Simulation summary

| crystal | symmetry | system | method | remark | result | measured |
|---|---|---|---|---|---|---|
| zinc-blende TiC | - | - | GFN1-xTB (tight binding) | - | bulk modulus B 184 GPa | TiC (rock-salt, Fm-3m): bulk modulus = 242 GPa |
| AuLa₄LiO₈ | #65 | +1.5% uniaxial strain along [001] | DFT-PBE | - | electron band mass 1.25 m0 | - |
| Pd₂KO₃ | #166 | -0.5% biaxial strain in the (0001) plane | PET-OMat-S (machine-learned potential) | - | volume 17.2 Å³ per atom | unstrained Pd2KO3 (R-3m): volume = 16.66 Å³/atom (293 K, diffraction) |
| Pb₂CaPSb | #156 | - | DFT (LDA) | doubtful: it includes the strain energy of another functional's geometry | E_form -0.42 eV atom⁻¹ | - |
| AgPd3Zn4 | R-3m | at 6 GPa | DFT-PBE | - | N(E) within ~0.2 eV of EF 0.359 states/eV per atom | - |
| Cu₂NiPt | #12 | - | EAM (force field) | - | bulk modulus B 179 GPa | - |
| Ca3GeS | Imma | - | MACE-MPA-0 (machine-learned potential) | - | volume 28.8 Å³ per atom | - |
| rock-salt PbS | - | - | DFT (LDA) | - | Voigt–Reuss–Hill shear modulus 34.87 GPa; E_Hill 88.81 GPa; elastic stiffness c11 164.2 GPa; elastic stiffness c12 15.98 GPa; elastic stiffness c44 19.91 GPa; Poisson's ratio (Voigt–Reuss–Hill average) 0.274 | shear modulus = 32.6 GPa (galena, 293 K), Young's modulus = 70.2 GPa (rock salt, ultrasonic sound velocity), C11 = 127 GPa (rock salt, 300 K), C12 = 29.8 GPa (cubic), C44 = 25 GPa (single crystal), Poisson's ratio = 0.28 (rock salt, ultrasonic sound velocity) |